First-principles data

CHGNet 0.3.0 (machine-learned potential) predicts that MgV2TaO6 in R3 has a lowest ω_opt(Γ) (< 0 if imaginary) of 123.7 cm⁻¹.

GGA-PBEsol gives BaPt4Ag in F-43m a lowest ω_opt(Γ) (< 0 if imaginary) of 53.42 cm⁻¹.

PET-OMat-S (machine-learned potential) predicts that Mg4CuZnGa2 in R-3m (remark: without LO-TO splitting) has a highest phonon wavenumber at q = 0 (without LO–TO splitting) of 226 cm⁻¹.

GGA-PBEsol gives CdSb2 in P-3m1 (remark: without LO-TO splitting) a highest phonon wavenumber at q = 0 (without LO–TO splitting) of 138 cm⁻¹.

rev-vdW-DF2 gives In2S2Se in R-3m a bulk modulus K of 39 GPa.

OFR2 gives Ag2CuNTe4 in I-42m a density of states within about 0.4 eV of the Fermi energy of 0.650 states/eV per atom.

SevenNet-l3i5 (machine-learned potential) gives Pt10AlGaAs2 in I4/mmm a formation energy of -0.46 eV per atom.

r²SCAN predicts that TaCo4Al5 in P4/mmm ((001) in-plane biaxial strain of +0.5%) has an ε⊥ (normal to the (001) plane) of -0.420 %.

GGA-PBEsol predicts that ScHfIn in P4/nmm has a calculated electronic band gap of 0.00 eV.

rev-vdW-DF2 gives YPd5Al4 in P4/mmm (lattice fixed to that of ScPd5Al4) (remark: doubtful) a density of states within about 0.2 eV of the Fermi energy of 0.374 states/eV per atom.

GGA-PBEsol predicts that FeNi2Te4 in C2/m ((100) plane strained biaxially by +1%, remaining dimensions unchanged) has a total magnetic moment per atom of 0.10 μB/atom.

r2SCAN+rVV10 gives Sr3Fe2O4Br2 in I4/mmm a total magnetic moment per atom of 0.69 μB/atom.

HISS predicts that Fe5Co6In in Immm ((001) plane strained biaxially by +1.6%, remaining dimensions unchanged) has a total magnetic moment per atom of 2.11 μB/atom.

GGA-PBEsol predicts that Ti2Pt3 in Immm has a formation energy of -0.93 eV per atom.

r²SCAN gives CuGePSe in R3m (+0.75% biaxial strain in the (10-10) plane) a density of states within about 0.2 eV of the Fermi energy of 0.134 states/eV per atom, a total energy per atom referenced to zero strain of 0.860 meV per atom and a mean in-plane stress σ∥ (positive = tensile) of 1.005 GPa.

GGA-PBEsol predicts that A15 W (+1% [111] uniaxial strain) has a volume of 16.0 Å^3/atom. In the lab, unstrained W (Pm-3n) shows a volume of 16.42 Å³/atom (diffraction).